DFT results

| formula | symmetry | case | functional | remark | computed bandgap [eV] | observed |
|---|---|---|---|---|---|---|
| monoclinic LiHg2TlSe2O2 | C2 | - | DFT (PBEsol) | - | 0.0 | - |
| tetragonal Ta2RuNi | P4/mmm | - | HSE06 hybrid DFT | - | 0.0 | - |
| NiAs-type ScTe | P63/mmc | uniaxially strained by +3% along [11-20] | HSE06 hybrid DFT | - | 0.0 | - |
| trigonal SiSn | P3m1 | under biaxial strain of -1.2% in the (10-10) plane | HISS | - | 0.0 | - |
| InGa3P2As2 | R3m | +2.25% shear strain between [0001] and [1-100] | HSE06 hybrid DFT | - | 1.0 | - |
| orthorhombic IrNi5 | Cmmm | under biaxial strain of -0.75% in the (010) plane | PBEsol+DMFT | - | 0.0 | - |
| tetragonal Pt2Al3 | I4/mmm | - | HSEsol | - | 0.0 | - |
| monoclinic Sn2CuO2Cl2 | C2/m | - | HISS | - | 2.0 | - |
| cubic VFe4Pd | F-43m | cell parameters taken from NbFe4Pd | vdW-DF-cx | doubtful | 0.0 | - |
| orthorhombic Mg2CdHgSSe3 | Amm2 | - | DD-PBE0 | - | 2.0 | - |
| trigonal CaVZnF6 | P312 | under biaxial strain of +3.6% in the (0001) plane | CAM-B3LYP | - | 6.1 | - |
| wurtzite BAs | - | - | HSE06 hybrid DFT | - | 1.8 | BAs (zincblende, F-43m): band gap 1.83 eV (single crystal, UV-Vis transmission) |
| BaPt2As2 | I4/mmm | - | r2SCAN meta-GGA | - | 0.0 | - |
| MnPd2PtO6 | Cmmm | +1.5% biaxial strain in the (001) plane | HSE06 hybrid DFT | - | 0.0 | - |
| Al2BP2As | P3m1 | -0.5% biaxial strain in the (10-10) plane | r2SCAN meta-GGA | - | 1.3 | - |
| tetragonal CsCaBr3 | P4/mbm | - | HSE06 hybrid DFT | - | 5.7 | - |
| cubic ZnO | F-43m | under biaxial strain of -1.6% in the (110) plane | DFT (PBEsol) | - | 0.6 | unstrained ZnO (zinc blende, F-43m): band gap 3.27 eV |
| trigonal NbZr5C6 | P-3m1 | cell parameters taken from NbTi5C6 | SG4 | - | 0.0 | - |
| tetragonal Cu2ZnBr4 | I-42m | - | HSE06 hybrid DFT | - | 2.9 | - |
| NiCu2In4 | R-3m | - | HSE06 hybrid DFT | - | 0.0 | - |
| ZrRu4Ga3 | P4/mmm | - | HSE06 hybrid DFT | - | 0.0 | - |
| orthorhombic WRu2Ag | Ama2 | - | r2SCAN meta-GGA | - | 0.0 | - |
| tetragonal Rb2SeCl4IBr | I4mm | - | HSE12s | - | 2.3 | - |
| monoclinic Sr4AsSe2I | P2/m | - | HSE06 hybrid DFT | - | 1.3 | - |
| Rb2NaTa3O9 | P-3m1 | on the lattice of K2NaTa3O9 | r2SCAN-L | - | 2.4 | - |
| TiPt5P | P4/mmm | - | TPSS | - | 0.0 | - |
| AgGaSe2O8 | C2/m | on the lattice of AgInSe2O8 | r2SCAN meta-GGA | - | 1.7 | - |
| monoclinic CsRb2Ir3S6 | Cm | under biaxial strain of -2% in the (001) plane | DD-RSH-CAM | - | 2.7 | - |
| rhombohedral MgCd3S4 | R3m | under biaxial strain of -4.5% in the (10-10) plane | optB88-vdW | - | 1.2 | - |
| tetragonal InAl2N3 | I-4m2 | under uniaxial strain of +3% in the [110] direction, other dimensions fixed | HSE06 hybrid DFT | - | 2.7 | - |
| greenockite (CdS) | - | - | HSE06 hybrid DFT | - | 2.2 | band gap 2.42 eV (hexagonal) |
| RuAl2 | Fddd | +1% biaxial strain in the (100) plane | HSEsol | - | 0.5 | unstrained RuAl2 (Fddd): band gap 0.3 eV (polycrystal, 95% dense, Arrhenius fit of resistivity above 500 K) |